First-principles data

* Ti5ReMo2 intermetallic (space group Pmm2): DFT (PBEsol) volume 15.7 Å3/atom
* BaSrLaTaO6 (space group Cm): DFT (PBEsol) volume 15.4 Å3/atom
* PbGeO3 (space group Pm-3m): hybrid DFT (HSE06) volume 11.3 Å3/atom [experiment: PbGeO3 (R-3): volume 17.08 Å³/atom (293 K, diffraction)]
* Ir2Ni8Zn intermetallic (space group C2/m): SevenNet-0 (machine-learned potential) volume 11.7 Å3/atom
* Ba3Pd2Ga2 (space group Immm): PET-OMAD-S (machine-learned potential) volume 28.8 Å3/atom
* Ni4ZnAl intermetallic (space group C2/m): PET-OMat-S (machine-learned potential) volume 11.6 Å3/atom
* Se (space group C2221): rev-vdW-DF2 volume 28.3 Å3/atom [experiment: Se (P21/c): volume 29.81 Å³/atom (299 K, diffraction)]
* Sc2ZrCoCu2Al3 (space group Amm2): DFT (PBEsol) volume 16.0 Å3/atom
* Pb2SSe (space group Fmmm): DFT (r2SCAN) volume 28.1 Å3/atom
* tantalum niobium molybdenum phosphide TaNbMoP3 (space group Cm): PET-OMat-S (machine-learned potential) volume 15.5 Å3/atom
* cadmium zirconium titanium oxide Cd8ZrTi3O16 (space group P2): DFT (r2SCAN) volume 13.5 Å3/atom
* potassium praseodymium telluride KPrTe4 (space group P4/nbm): SevenNet-l3i5 (machine-learned potential) volume 36.7 Å3/atom [experiment: volume 34.89 Å³/atom (diffraction)]
* manganese vanadium boride MnV5B8 (space group C2): SevenNet-0 (machine-learned potential) volume 8.4 Å3/atom
* AgSnSiSe4 (space group C2): DFT (r2SCAN) volume 29.2 Å3/atom
* Nb2WSiGe5 (space group C2): PET-OMAD-S (machine-learned potential) volume 15.3 Å3/atom
* PdTeI (space group P42/mmc): SevenNet-0 (machine-learned potential) volume 32.1 Å3/atom
* Sr4Ni4Sn2SiGe5 (space group Cm): SevenNet-0 (machine-learned potential) volume 21.2 Å3/atom
* Na4H4Cl5F3 (space group Cm): DFT (r2SCAN) volume 17.1 Å3/atom
* stannite Cu2HgSnS4: DFT (r2SCAN) volume 21.3 Å3/atom
* Ti4Mo intermetallic (space group P21/m): SevenNet-0 (machine-learned potential) (remark: doubtful: it relaxed to a cell whose proportions differ from the given one's by over 8%) volume 16.5 Å3/atom
* strontium lutetium oxide Sr3Lu4O9 (space group R32): SevenNet-l3i5 (machine-learned potential) volume 15.5 Å3/atom
* TeSePtS6 (space group Cm): HSE06+D3 volume 23.1 Å3/atom
* K4AuBr2Cl (space group P2/m): DFT (PBEsol) volume 34.3 Å3/atom
* barium cobalt fluoride BaCo2F6 (space group P-31m): hybrid DFT (HSE06) volume 15.8 Å3/atom
* WMo2Ru5 intermetallic (space group Fmm2): SG4 volume 14.1 Å3/atom
* Ga2Al3PSb4 (space group C2): DFT (PBEsol) (remark: doubtful: it relaxed to a cell whose proportions differ from the given one's by over 8%) volume 27.1 Å3/atom
* Hf2RuPdBi2 intermetallic (space group I-42d): PET-OMat-S (machine-learned potential) volume 22.4 Å3/atom
* Sb4As2TeS3 (space group Cm): rev-vdW-DF2 volume 25.9 Å3/atom
* HfPd4Au4 intermetallic (space group I4/mmm): DFT (PBEsol) volume 16.0 Å3/atom
* Sr4Ir4Ga2SiGe (space group I4mm): PET-OMat-S (machine-learned potential) volume 23.8 Å3/atom
* WRuCu2Al6 intermetallic (space group Amm2): DFT (r2SCAN) volume 14.0 Å3/atom
* cesium rubidium palladium selenide CsRb3Pd2Se4 (space group Cm): DFT (PBEsol) volume 29.3 Å3/atom